Computed values

crystal; space group; case; experiment; method; remark; V/N [Å3/atom]
ordered Zn0.5Cd0.5Se0.5Te0.5; P3m1; +2% (11-20) biaxial strain; -; PET-OMAD-S (machine-learned potential); -; 28.7
Co1 Mn1 Sc12 Te4; P-62m; under 4 GPa; -; SevenNet-l3i5 (machine-learned potential); -; 20.9
Al1 F4 Tl1; P4/mmm; ε_[001] = -1.5%, uniaxial; unstrained Al1 F4 Tl1 (P4/mmm): volume 13.87 Å³/atom (diffraction); DFT (LDA); -; 13.2
C1 Hf1 N1 Ti1; P4/mmm; -; -; PET-OMAD-S (machine-learned potential); -; 10.7
Sc2Au2O3Se3; C2; -0.5% uniaxial strain along [100]; -; PET-OMAD-S+D3(BJ) (machine-learned potential); -; 16.7
ordered Y3Sc0.5Al0.5N4; C2/m; ε_[001] = -2%, uniaxial; -; DFT-PBEsol; -; 13.1
Cl2 Cu1 Li1; P4/mmm; -; -; SevenNet-l3i5 (machine-learned potential); -; 16.8
CsPbI2Br; Pmmm; started as Pmmm; CsPbI2Br (P21/m): volume 48.16 Å³/atom (295 K, diffraction); PET-OMAD-S (machine-learned potential); -; 43.7
F2 Nb1 Te1; P4/mmm; -; -; DFT-PBE; -; 23.1
Sc2In2AlN5; C2/m; +1.5% uniaxial strain along [010]; -; CHGNet 0.3.0 (machine-learned potential); -; 11.6
Fe2PtNiB2; Fmm2; -; -; DFT-PBE; -; 10.0
Ga4AlAs4Sb; Imm2; -1.2% uniaxial strain along [001]; -; DFT-PBEsol; -; 24.3
Hf2ZrSnO8; Cmmm; -; -; DFT-PBE; -; 12.8
In1 K1 O1 Se1; Pmm2; -; -; DFT-PBEsol; -; 25.6
Al1 Ge1 La1; P-6m2; -; Al1 Ge1 La1 (I41md): volume 23.23 Å³/atom (diffraction); DFT-PBE; -; 23.8
Ir4C; Pm-3m; -; -; DFT (r2SCAN); -; 13.2
Ba3WSe6; Fm-3m; -; -; DFT-PBE; -; 33.4
HgTe; F-43m; -; volume 33.85 Å³/atom (diffraction); DFT-PBE; -; 36.9
O13 Pb4 Se1 V3; R3m; -; -; PBE+U; -; 12.9
Nb1 Ta2 W3; Cmmm; -1% (001) biaxial strain; -; DFT (r2SCAN); -; 16.7
Mn1 Pt1 Sr1; Imma; -; -; SevenNet-0 (machine-learned potential); not the ground state; 21.3
M-type LuTaO4; C2/c; -1.5% biaxial strain in the (010) plane; unstrained LuTaO4 (P2/c): volume 11.92 Å³/atom (diffraction); CHGNet 0.3.0 (machine-learned potential); -; 11.8
delafossite AgInO2; R-3m; -; volume 14.63 Å³/atom (diffraction); LDA+U; -; 14.1
Mo1 Re1 Te4; P-6m2; -; -; PBE+D3(BJ); -; 24.2
Al1 B2 N3; R32; -; -; r2SCAN+rVV10; -; 9.9
Cl1 Mn2 P1; P3m1; ferromagnetic (0001) planes stacked antiferromagnetically; -; DFT-PBEsol; doubtful; 14.8
In1 Sb1; -; +1% (111) biaxial strain; unstrained In1 Sb1 (F-43m): volume 33.85 Å³/atom (diffraction); PBE+D4; -; 35.8
Co1 Fe2 Mn1; Imm2; -; -; PET-OMat-S (machine-learned potential); -; 10.3
Al1 O6 Sc1 Y2; R3; -; -; SevenNet-l3i5 (machine-learned potential); -; 12.5
Al1 Fe1 Lu2 O6; I4/m; -; -; DFT-PBEsol; not the ground state; 10.2
B20 CoSi; P213; -; -; DFT-PBE; -; 10.8
RuCo2NiSi8; P2/m; -; -; DFT-PBE; -; 13.5